Simulation summary

[MACE-MPA-0 (machine-learned potential)] KCsAl2Si2 [P4mm]: C44 = 10.89 GPa, Poisson's ratio νH in the Hill approximation = 0.227, vL (polycrystal) = 3.385 km/s, speed of sound (shear waves, polycrystal) = 2.011 km/s, θD^el = 217.5 K
[PET-OMat-S (machine-learned potential)] VCoGa2 [#123]: C44 = 104.3 GPa, Poisson's ratio νH in the Hill approximation = 0.316, vL (polycrystal) = 5.471 km/s, speed of sound (shear waves, polycrystal) = 2.837 km/s, θD^el = 401.1 K
[PET-OMat-S (machine-learned potential)] HfPd2Au [I4/mmm]: C44 = 85.82 GPa, Poisson's ratio νH in the Hill approximation = 0.323, vL (polycrystal) = 4.241 km/s, speed of sound (shear waves, polycrystal) = 2.170 km/s, θD^el = 282.6 K
[PET-OMat-S (machine-learned potential)] NbRu2Pt [P4/mmm]: C44 = 196.4 GPa, Poisson's ratio νH in the Hill approximation = 0.261, vL (polycrystal) = 5.795 km/s, speed of sound (shear waves, polycrystal) = 3.295 km/s, θD^el = 441.3 K
[PET-MAD-S 1.6 (machine-learned potential)] RhPt2Zn [#123]: C44 = 100.8 GPa, Poisson's ratio νH in the Hill approximation = 0.339, vL (polycrystal) = 4.426 km/s, speed of sound (shear waves, polycrystal) = 2.184 km/s, θD^el = 300.1 K
[GGA-PBEsol] CaSnSe2 [#123]: C44 = 16.18 GPa, Poisson's ratio νH in the Hill approximation = 0.271, vL (polycrystal) = 4.302 km/s, speed of sound (shear waves, polycrystal) = 2.412 km/s, θD^el = 269.9 K
[PET-OMAD-S (machine-learned potential)] CuIn3P2Se2 [#115]: C44 = 34.75 GPa, Poisson's ratio νH in the Hill approximation = 0.320, vL (polycrystal) = 4.268 km/s, speed of sound (shear waves, polycrystal) = 2.198 km/s, θD^el = 251.5 K
[MACE-MPA-0 (machine-learned potential)] Hf8In [#139]: C44 = 68.67 GPa, highest zone-center phonon frequency of the computed cell = 124.9 cm^-1, Poisson's ratio νH in the Hill approximation = 0.336, vL (polycrystal) = 3.618 km/s, speed of sound (shear waves, polycrystal) = 1.798 km/s, θD^el = 213.9 K
[PET-MAD-S 1.6 (machine-learned potential)] ScAl5N6 [#115]: C44 = 113.2 GPa, Poisson's ratio νH in the Hill approximation = 0.275, vL (polycrystal) = 9.778 km/s, speed of sound (shear waves, polycrystal) = 5.449 km/s, θD^el = 810.9 K
[PET-OMat-S (machine-learned potential)] MgZnGe2P4 [#82]: C44 = 51.30 GPa, Poisson's ratio νH in the Hill approximation = 0.259, vL (polycrystal) = 5.882 km/s, speed of sound (shear waves, polycrystal) = 3.355 km/s, θD^el = 399.0 K
[r²SCAN] delafossite silver indium oxide: C44 = 9.83 GPa, highest zone-center phonon frequency of the computed cell = 610.3 cm^-1, Poisson's ratio νH in the Hill approximation = 0.385
[PET-OMat-S (machine-learned potential)] AgInTe2 (silver indium telluride) [#160]: C44 = 8.05 GPa, Poisson's ratio νH in the Hill approximation = 0.371, vL (polycrystal) = 2.856 km/s, speed of sound (shear waves, polycrystal) = 1.295 km/s, θD^el = 132.5 K [measured: AgInTe2 (I-42d): transverse speed of sound = 1.504 km/s (polycrystal, 295 K, ultrasonic pulse-echo), Debye temperature = 155.9 K (extrapolated to 0 K); AgInTe2 (diamond-like, I-42d): longitudinal speed of sound = 3.159 km/s (ceramic, ultrasonic resonance interference)]